Crystal	Symmetry	Theory	Remark	Formation energy from the elements [eV atom⁻¹]	experiment
tetragonal Li₂CaGeSe₄	I4̄2m, No. 121	GGA-PBEsol	-	-1.07	-
BiSc3O6	R-3	LDA	-	-3.18	-
monoclinic Ti₂NiAs	P2₁/m, No. 11	r²SCAN	-	-0.76	-
trigonal Mn₃Co₅Pd₂	P3m1, No. 156	GGA-PBEsol	-	0.12	-
orthorhombic La₂YBiTe₂	Imm2, No. 44	HSE06	-	-1.57	-
orthorhombic Li₂TaO₃	Immm, No. 71	GGA-PBEsol	-	-2.47	-
orthorhombic C₂P₂Te₃	Pnma, No. 62	r2SCAN+rVV10	-	0.89	-
tetragonal Ag₅Au₃	P4/mmm, No. 123	AM05	doubtful: it includes the strain energy of another functional's geometry	-0.01	-
cubic VGe	P2₁3, No. 198	BEEF-vdW	-	-0.22	-
rhombohedral HgPbSTe	R3m, No. 160	r²SCAN	-	-0.21	-
rhombohedral NbSn	R3̄m, No. 166	RPA@r2SCAN	-	0.01	-
monoclinic ordered Cd₀.₈Hg₀.₂S₀.₂Te₀.₈	Cm, No. 8	LDA	doubtful: it includes the strain energy of another functional's geometry	-0.34	-
TiPtS4	P-3m1	r2SCAN+D3(BJ)	-	-1.03	-
Ga5PAs2Sb2	I-4m2	rSCAN	-	-0.33	-
TaCu3	P63/mmc	GGA-PBEsol	-	0.16	-
orthorhombic Mn₂B₂Si	Cmmm, No. 65	r²SCAN	doubtful: it includes the strain energy of another functional's geometry	-0.20	-
monoclinic TaRe₃S₄Te₄	Pm, No. 6	rev-vdW-DF2	-	-0.35	-
tetragonal NbRuCu	I4mm, No. 107	SG4	-	-0.07	-
hexagonal Ti₄InSnC₂	P6̄m2, No. 187	GGA-PBEsol	-	-0.80	-
cubic Sr₃GeS	Pm3̄m, No. 221	PBEsol+SOC	-	-0.91	-
trigonal Ca₂In₆Cd	P3̄m1, No. 164	GGA-PBEsol	-	-0.30	-
rhombohedral Cs₃RhF₆	R3̄, No. 148	PET-MAD-S 1.6 (machine-learned potential)	-	-2.62	-
tetragonal Hf₄MoSi₃	I4/mcm, No. 140	r²SCAN	-	-0.74	-
cubic CoNiAl₂	Fm3̄m, No. 225	GGA-PBEsol	-	-0.59	-
coesite (SiO2)	C2/c	GGA-PBEsol	-	-2.86	formation enthalpy = -906.31 kJ/mol (coesite, 298 K)
Y3Rh2PdIn3	P-62m	r2SCAN+rVV10	doubtful: it includes the strain energy of another functional's geometry	-0.87	-
orthorhombic Ag₂GeTe₃	Cmc2₁, No. 36	GGA-PBEsol	-	-0.01	-
AgTi7	Fm-3m	revTPSS	doubtful: it includes the strain energy of another functional's geometry	0.10	-
Bi2Sb2S3Te3	P2/m	BEEF-vdW	-	-0.24	-
tetragonal Pd₆AuCu	P4/mmm, No. 123	MACE-MPA-0 (machine-learned potential)	-	-0.06	-
trigonal InMgTiCl₆	P312, No. 149	GGA-PBEsol	-	-1.55	-
tetragonal beryllium sulfide	P4₂/mnm, No. 136	r2SCAN+D3(BJ)	doubtful: it includes the strain energy of another functional's geometry	-1.22	BeS (F-43m): formation enthalpy = -233 kJ/mol, or -1.21 eV/atom (298 K, thermochemical tables)